DFT results

compound	symmetry	case	theory	remark	result	measured
Ti5WMn4	P4/mmm	-	optB88-vdW	-	density of states within about 0.2 eV of the Fermi level 1.137 states/eV per atom	-
mitrofanovite Pt3Te4	R-3m, No. 166	-	HSE12s	-	calculated band gap 0.0 eV	band gap = 0 eV (trigonal layered mitrofanovite, metallic, no gap)
Cd6Cu	R-3	-	hybrid DFT (HSE06)	-	volume 21 Å³ per atom	-
MnAu4S4	I-42m, No. 121	-	PBEsol+SOC	-	magnetic moment 0.4 μB per atom	-
Pb3RuY3Ge2	P-62m, No. 189	-	optB88-vdW	-	volume 25 Å³ per atom	-
C2H7N3O2	P-1, No. 2	+2.4% (010) biaxial strain	HSE06+D3	-	electron effective mass 3.20 electron masses	-
AlSb2Se	P-1, No. 2	in the InSb2Se lattice	MGGAC	-	calculated smallest direct gap 1.392 eV	-
MgAu2Ga	Fm-3m	+1.6% biaxial strain in the (001) plane	DFT (r2SCAN)	-	density of states within about 0.2 eV of the Fermi level 0.269 states/eV per atom; mean Fermi velocity 11.62 10⁵ m/s	-
PdGa	Pm-3m	-	DFT (r2SCAN)	-	density of states within about 0.2 eV of the Fermi level 0.325 states/eV per atom; mean Fermi velocity 9.217 10⁵ m/s; shear modulus (Hill average) 29.12 GPa; Young's modulus (Hill average) 82.18 GPa; elastic constant C11 174.2 GPa; elastic constant C12 143.4 GPa	-
Al2Fe3Ti	P4/mmm, No. 123	-3.6% (001) biaxial strain	EAM (force field)	doubtful: it relaxed to a cell whose proportions differ from the given one's by over 8%	volume 15 Å³ per atom	-
SmNaK2Cl6	Fm-3m, No. 225	-	DFT (PBEsol)	-	calculated band gap 0.0 eV	-
Zn3Pt4Mg	I4/mmm, No. 139	+1.2% (100) biaxial strain	DFT (PBEsol)	-	volume 14 Å³ per atom	-
Co4N	Pm-3m	-2% uniaxial strain along [001]	AM05+SOC	-	magnetic moment 1.2 μB per atom	-
Sn2Cs2O5	C2/m, No. 12	-	DFT-LDA	doubtful	hole mass (harmonic mean over directions) 5.186 m_e	-
Ga2NiLu3Ge3	P-62m, No. 189	-	PET-OMat-S (machine-learned potential)	-	elastic constant C44 49.22 GPa; Poisson's ratio (Hill average) 0.247; longitudinal speed of sound in a polycrystal 3.863 km/s; transverse speed of sound in a polycrystal 2.240 km/s; elastic Debye temperature 278.8 K	-
CdAl2O4 (cadmium aluminate)	Imma, No. 74	-	r²SCAN+SOC	-	electron effective mass 0.32 electron masses	-
Zn2KCsAs2	P-3m1, No. 164	-	DFT (PBEsol)	-	formation energy -0.4 eV per atom	-
C6H8I2N2Ni	P2/c, No. 13	-	SOGGA	doubtful: it includes the strain energy of another functional's geometry	formation energy -0.2 eV per atom	-
CoAu4Cu5	P3m1	-	PET-OMat-S (machine-learned potential)	-	lowest optical phonon at the zone centre (negative if imaginary) 11.94 cm⁻¹	-
Ti2VSi3C6	P3m1, No. 156	pressure: 2 GPa	DFT (r2SCAN)	-	volume 11 Å³ per atom	-
CaIn2GeO6	R-3	R-3 order with 20% unlike pairs	r²SCAN-L	-	calculated band gap 2.0 eV	-
Ga2CuPSe2	I-4m2, No. 119	-	DFT-LDA	-	volume 21 Å³ per atom	-
PtIrBa2Se6	Fm-3m, No. 225	pressure: 2 GPa	DFT (r2SCAN)	-	lattice constant a 10.01 Å; density 7.521 g/cm³; mean distance to the nearest neighbour 2.705 Å; shortest distance from Pt to its first shell of neighbours 2.511 Å; longest distance from Pt to its first shell of neighbours 2.511 Å; change in volume -2.572 %	-
InGaZnO4 (IGZO)	R3m, No. 160	ε_biax = +3% in the (11-20) plane, all other strains zero	hybrid DFT (HSE06)	-	calculated smallest direct gap 2.594 eV	unstrained InGaZnO4 (R-3m): band gap = 3.5 eV (single crystal)